DFT results

Cu (Fm-3m)
functional: PBE
mean atomic volume: 11.9 Å³ per atom
experimental value: volume = 11.83 Å³/atom (diffraction)